DFT results

Crystal & Space group & Case & Method & Remark & Result & measured \\
\hline
AlB2-type tantalum diboride & P6/mmm & - & PBEsol & - & N(E) within ~0.4 eV of EF 0.319 states/eV per atom; Voigt–Reuss–Hill shear modulus 211.8 GPa; Young's modulus E in the Hill approximation 520.5 GPa; elastic stiffness coefficient c11 627.5 GPa; elastic stiffness coefficient c12 148.3 GPa; elastic stiffness coefficient c13 213.6 GPa & shear modulus = 228 GPa (powder), Young's modulus = 551 GPa \\
cubic elemental tantalum & Im-3m & - & r²SCAN & - & N(E) within ~0.4 eV of EF 1.252 states/eV per atom & - \\
fcc copper & - & - & SCAN & - & N(E) within ~0.4 eV of EF 0.304 states/eV per atom & - \\
A15 Nb₃Ga & - & - & PBEsol & - & N(E) within ~0.4 eV of EF 1.271 states/eV per atom; maximum zone-centre vibrational frequency of the computational cell 202.1 cm⁻¹ & - \\
Ba & Fm-3m & - & PBEsol & - & N(E) within ~0.4 eV of EF 1.698 states/eV per atom; direction-averaged ωp 2.924 eV; direction-averaged ρλ 19.95 10⁻¹⁶ Ω m²; E − E_bcc 15.65 meV per atom & - \\
ScTiN2 & P4/mmm & 1 + 1 superlattice & PBEsol & - & N(E) within ~0.4 eV of EF 0.278 states/eV per atom; direction-averaged ωp 6.015 eV; in-plane Drude plasma frequency 5.927 eV; Drude plasma frequency for light polarized along c 6.188 eV; direction-averaged ρλ 9.730 10⁻¹⁶ Ω m²; ab-plane ρ × λ 9.883 10⁻¹⁶ Ω m² & - \\
trigonal La₃Zn₂Ag & P-3m1 & - & LDA & - & N(E) within ~0.4 eV of EF 1.039 states/eV per atom & - \\
bcc columbium & - & - & PBE & - & N(E) within ~0.4 eV of EF 1.393 states/eV per atom & - \\
cubic VW₃ & Fm-3m & - & PW91 & - & N(E) within ~0.4 eV of EF 0.466 states/eV per atom; ΔE_mix vs. Im-3m V and Im-3m W -89.08 meV per atom & - \\
tetragonal TiRu₂ & I4/mcm & in the TiSb₂ lattice & PBE & - & N(E) within ~0.4 eV of EF 1.651 states/eV per atom & - \\
L12 LaSn3 & Pm-3m & - & r²SCAN & - & N(E) within ~0.4 eV of EF 0.543 states/eV per atom & - \\
antiperovskite Sc3InC & Pm-3m & - & vdW-DF2 & doubtful: the average over energy may be far from the value at the Fermi level itself, and can even change the other way & N(E) within ~0.4 eV of EF 0.356 states/eV per atom & - \\
hexagonal Mg₆CdIn & P-6m2 & - & PBEsol & - & N(E) within ~0.4 eV of EF 0.382 states/eV per atom; maximum zone-centre vibrational frequency of the computational cell 258.1 cm⁻¹; alloy formation enthalpy from the P63/mmc parent compounds Mg₃Cd and Mg₃In 4.880 meV per atom & - \\
tetragonal SrLa & P4/mmm & - & r²SCAN & - & N(E) within ~0.4 eV of EF 1.632 states/eV per atom & - \\
hexagonal NaMg₅ & P-62m & - & r²SCAN & - & N(E) within ~0.4 eV of EF 0.382 states/eV per atom & - \\
CsCl-type TiOs & - & - & TPSS & - & N(E) within ~0.4 eV of EF 0.213 states/eV per atom & - \\
diamond-cubic germanium & - & - & PBE & - & N(E) within ~0.4 eV of EF 0.043 states/eV per atom & - \\
tetragonal TiNbC₂ & P4/nmm & (2,2) superlattice & PBE+SOC & - & N(E) within ~0.4 eV of EF 0.297 states/eV per atom & - \\
L12 LaPd₃ & - & - & rSCAN & - & N(E) within ~0.4 eV of EF 0.250 states/eV per atom & - \\
cubic Mg₃PbSe₄ & Pm-3m & - & WC & - & N(E) within ~0.4 eV of EF 0.048 states/eV per atom & - \\
tetragonal Zr₂CN & P4/mmm & (1,1) superlattice & LDA & - & N(E) within ~0.4 eV of EF 0.255 states/eV per atom & - \\
fcc palladium & - & - & PBE & doubtful & N(E) within ~0.4 eV of EF 1.674 states/eV per atom & - \\
trigonal Ca₃Tl₂Cd & P-3m1 & - & r²SCAN & - & N(E) within ~0.4 eV of EF 0.489 states/eV per atom & - \\
tetragonal Mg₂AgAuSb₂ & P-4m2 & - & LAK & - & N(E) within ~0.4 eV of EF 0.103 states/eV per atom & - \\